DFT results

With PBE, we obtain for fcc tin (110) (film 5.1 angstroms in thickness) a surface energy per unit area of 0.31 J/m^2. In experiments on Sn (I41/amd), the mean surface energy is 0.68 J/m² (at the melting point).

Calculations on B3 zinc oxide with LDA yield a mean atomic volume of 11.5 A^3/atom. When ZnO (P63mc) is measured, the volume is 11.90 Å³/atom (293 K, diffraction).